First-principles data

Compound; Space group; System; Method; Result; lab value
Ir1 La1 Zn1; P-6m2; uniaxial strain ε = +0.8% along [1-100]; r²SCAN; "length of lattice vector a 4.350 Å; lattice parameter c 4.057 Å; density 9.984 g/cm^3; mean nearest-neighbour distance 2.731 Å; shortest Ir–neighbor distance in the first coordination shell 2.498 Å; longest Ir–neighbour distance in the first coordination sphere 2.503 Å"; -
Ag1 Bi1 F4; P4/mmm; -; r²SCAN; "length of lattice vector a 3.960 Å; lattice parameter c 5.806 Å; density 7.165 g/cm^3; mean nearest-neighbour distance 2.405 Å"; -
Rb2CdF4; I4/mmm; -; r²SCAN; "length of lattice vector a 4.410 Å; lattice parameter c 13.90 Å; density 4.413 g/cm^3; mean nearest-neighbour distance 2.356 Å; shortest Cd–neighbor distance in the first coordination shell 2.205 Å; longest Cd–neighbour distance in the first coordination sphere 2.212 Å"; a = 4.414, c = 13.98 Å (K2NiF4 type)
uzonite (tetraarsenic pentasulfide); -; pressure: 1 GPa; r2SCAN+D3(BJ); "length of lattice vector a 7.026 Å; b-axis lattice constant 7.911 Å; lattice parameter c 7.867 Å; density 3.561 g/cm^3; mean nearest-neighbour distance 2.250 Å; shortest As–neighbor distance in the first coordination shell 2.243 Å"; "As4S5 (P21/m): a = 7.973, b = 8.096, c = 7.148 Å (single crystal, single-crystal X-ray diffraction, on the paper's own axes); As4S5 (uzonite, P21/m) at ambient pressure: density = 3.385 g/cm³"
Ir3 Rh1; Pm-3m; -; r²SCAN; "length of lattice vector a 3.832 Å; density 20.05 g/cm^3; mean nearest-neighbour distance 2.710 Å"; -
cubic perovskite MgTlF3; -; pressure: 4 GPa; r²SCAN; "length of lattice vector a 4.020 Å; density 7.305 g/cm^3; mean nearest-neighbour distance 2.176 Å; shortest F–neighbor distance in the first coordination shell 2.010 Å; longest F–neighbour distance in the first coordination sphere 2.010 Å; volumetric change -4.391 %"; -
Pb2 Y1; P21/m; -; r²SCAN; "length of lattice vector a 4.501 Å; b-axis lattice constant 4.491 Å; lattice parameter c 8.769 Å; density 9.758 g/cm^3; mean nearest-neighbour distance 3.186 Å; mean bond length at the Pb site for 2-fold coordination 3.167 Å"; -
TaAl; P-6m2; -; r²SCAN; "length of lattice vector a 2.919 Å; lattice parameter c 4.618 Å; density 10.13 g/cm^3; mean nearest-neighbour distance 2.859 Å"; -
LuSbI6; C2; +1% biaxial strain in the (001) plane; r2SCAN+D3(BJ); "length of lattice vector a 7.528 Å; b-axis lattice constant 13.03 Å; lattice parameter c 7.371 Å; density 5.161 g/cm^3; mean nearest-neighbour distance 2.984 Å; shortest Lu–neighbor distance in the first coordination shell 2.976 Å"; -
Br1 Cu1 K2; Cmcm; -; r²SCAN; "length of lattice vector a 4.807 Å; b-axis lattice constant 26.37 Å; lattice parameter c 4.427 Å; density 2.623 g/cm^3; mean nearest-neighbour distance 3.038 Å"; -
Ba1 Bi1 O6 Sb1 Sr1; Cm; -; r²SCAN; "length of lattice vector a 10.30 Å; b-axis lattice constant 5.981 Å; lattice parameter c 6.043 Å; density 7.093 g/cm^3; mean nearest-neighbour distance 2.151 Å; interaxial angle β in the conventional cell 125.0 °"; -
In2 N5 Sc2 Y1; I4/mmm; -; r²SCAN; "length of lattice vector a 3.295 Å; lattice parameter c 23.24 Å; density 6.297 g/cm^3; mean nearest-neighbour distance 2.252 Å"; -
NaMgAt3; P63/mmc; at 3 GPa; r²SCAN; "length of lattice vector a 7.963 Å; lattice parameter c 6.666 Å; density 6.144 g/cm^3; mean nearest-neighbour distance 3.141 Å; Mg-site bond length averaged over the 8 nearest neighbours 3.031 Å"; -
Al2 Ga1 In1 N4; P-42m; -; r²SCAN; "length of lattice vector a 4.558 Å; lattice parameter c 4.558 Å; density 5.165 g/cm^3; mean nearest-neighbour distance 1.944 Å; shortest Ga–neighbor distance in the first coordination shell 1.975 Å; longest Ga–neighbour distance in the first coordination sphere 1.975 Å"; -
indium oxide; Pbcn; +3% equibiaxial strain in (001); r²SCAN; "length of lattice vector a 8.214 Å; b-axis lattice constant 5.682 Å; lattice parameter c 5.467 Å; density 7.228 g/cm^3; mean nearest-neighbour distance 2.156 Å; shortest O–neighbor distance in the first coordination shell 2.134 Å"; "In2O3 (Pbcn): a = 7.929, b = 5.482, c = 5.59 Å (powder, on the paper's own axes); unstrained In2O3 (phase not stated): density = 7.179 g/cm³ (cubic)"
β-silicon nitride; -; uniaxial strain ε = -0.75% along [11-20]; r²SCAN; "length of lattice vector a 7.609 Å; lattice parameter c 2.908 Å; density 3.212 g/cm^3; mean nearest-neighbour distance 1.729 Å; shortest N–neighbor distance in the first coordination shell 1.726 Å; longest N–neighbour distance in the first coordination sphere 1.737 Å"; unstrained Si3N4 (β, P63/m): a = 7.586, c = 2.902 Å, density = 3.1 g/cm³ (ceramic, hot-pressed)
ordered Zr0.75Ti0.25N; Pmm2; -; r²SCAN; "length of lattice vector a 3.132 Å; b-axis lattice constant 5.405 Å; lattice parameter c 5.415 Å; density 6.841 g/cm^3; mean nearest-neighbour distance 2.235 Å"; -
Ge4 Nb3 Ti1 Zr4; I-42m; -; r²SCAN; "length of lattice vector a 5.427 Å; lattice parameter c 15.10 Å; density 7.333 g/cm^3; mean nearest-neighbour distance 2.754 Å"; -
Cr2Rh; Fd-3m; -; PBEsol; "length of lattice vector a 6.596 Å; density 9.577 g/cm^3; mean nearest-neighbour distance 2.466 Å"; -
In7P2As2Sb3; R3m; -; r²SCAN; "length of lattice vector a 4.415 Å; lattice parameter c 75.86 Å; density 5.372 g/cm^3; mean nearest-neighbour distance 2.657 Å; shortest P–neighbor distance in the first coordination shell 2.560 Å; longest P–neighbour distance in the first coordination sphere 2.655 Å"; -
1T-TaS2; P-3m1; -; rVV10; "length of lattice vector a 3.410 Å; lattice parameter c 5.941 Å; density 6.801 g/cm^3; mean nearest-neighbour distance 2.501 Å"; a = 3.35, c = 5.9 Å (1T), density = 7.1 g/cm³ (1s, pycnometry)
S1 Se1 Si1; Cmmm; pressure: 2 GPa; rev-vdW-DF2; "length of lattice vector a 7.842 Å; b-axis lattice constant 9.799 Å; lattice parameter c 3.491 Å; density 3.444 g/cm^3; mean nearest-neighbour distance 2.195 Å; shortest Si–neighbor distance in the first coordination shell 2.143 Å"; S1 Se1 Si1 (phase not stated) at ambient pressure: density = 2.63 g/cm³ (orthorhombic, shock-synthesised)
Mg6 O7 Zn1; R-3m; -; r²SCAN; "length of lattice vector a 2.975 Å; lattice parameter c 50.99 Å; density 4.118 g/cm^3; mean nearest-neighbour distance 2.099 Å"; -
Ga2AlP2As; Cm; +0.8% uniaxial strain along [100]; r²SCAN; "length of lattice vector a 20.48 Å; b-axis lattice constant 3.904 Å; lattice parameter c 6.776 Å; density 3.953 g/cm^3; mean nearest-neighbour distance 2.382 Å; shortest Al–neighbor distance in the first coordination shell 2.363 Å"; -
As2 S4 Sr1; P1; -; r²SCAN; "length of lattice vector a 5.662 Å; b-axis lattice constant 5.956 Å; lattice parameter c 5.958 Å; density 3.280 g/cm^3; mean nearest-neighbour distance 2.325 Å; average distance from S to the nearest atom 2.245 Å"; -
Mg2 Pt1 Sr1; R3m; -; r²SCAN; "length of lattice vector a 4.635 Å; lattice parameter c 16.99 Å; density 5.223 g/cm^3; mean nearest-neighbour distance 2.836 Å"; -
ordered Sn0.25Ge0.75; P3m1; uniaxial strain ε = -1% along [11-20]; r²SCAN; "length of lattice vector a 4.160 Å; lattice parameter c 6.889 Å; density 5.449 g/cm^3; mean nearest-neighbour distance 2.509 Å; shortest Sn–neighbor distance in the first coordination shell 2.586 Å; longest Sn–neighbour distance in the first coordination sphere 2.659 Å"; -
ilmenite-type LiNbO3; R-3; -0.5% biaxial strain in the (0001) plane; r²SCAN; "length of lattice vector a 5.183 Å; lattice parameter c 14.24 Å; density 4.446 g/cm^3; mean nearest-neighbour distance 1.931 Å; shortest Li–neighbor distance in the first coordination shell 2.130 Å; longest Li–neighbour distance in the first coordination sphere 2.242 Å"; "unstrained LiNbO3 (R-3): a = 5.212, c = 14.356 Å (powder, Powder X-ray Rietveld refinement); unstrained LiNbO3 (trigonal 3m, R3c): density = 4.64 g/cm³ (single crystal)"
β-beryllium oxide; -; uniaxial strain ε = +1% along [001]; r²SCAN; "length of lattice vector a 4.601 Å; lattice parameter c 2.712 Å; density 2.893 g/cm^3; mean nearest-neighbour distance 1.621 Å; shortest Be–neighbor distance in the first coordination shell 1.621 Å; longest Be–neighbour distance in the first coordination sphere 1.674 Å"; "unstrained BeO (P42/mnm): a = 4.75, c = 2.47 Å (diffraction); unstrained BeO (rutile, P42/mnm): density = 2.69 g/cm³ (high-temperature form, above about 2050 C)"
F4 S3 Se1 Zn4; P1; -; r²SCAN; "length of lattice vector a 5.950 Å; b-axis lattice constant 6.260 Å; lattice parameter c 6.546 Å; density 3.535 g/cm^3; mean nearest-neighbour distance 2.012 Å"; -
In2Al2PAs3; Cm; -; r²SCAN; "length of lattice vector a 13.70 Å; b-axis lattice constant 4.115 Å; lattice parameter c 7.153 Å; density 4.513 g/cm^3; mean nearest-neighbour distance 2.471 Å; interaxial angle β in the conventional cell 100.0 °"; -
In1 N6 Sc4 Y1; P-3m1; -; r²SCAN; "length of lattice vector a 3.262 Å; lattice parameter c 15.88 Å; density 5.307 g/cm^3; mean nearest-neighbour distance 2.286 Å"; -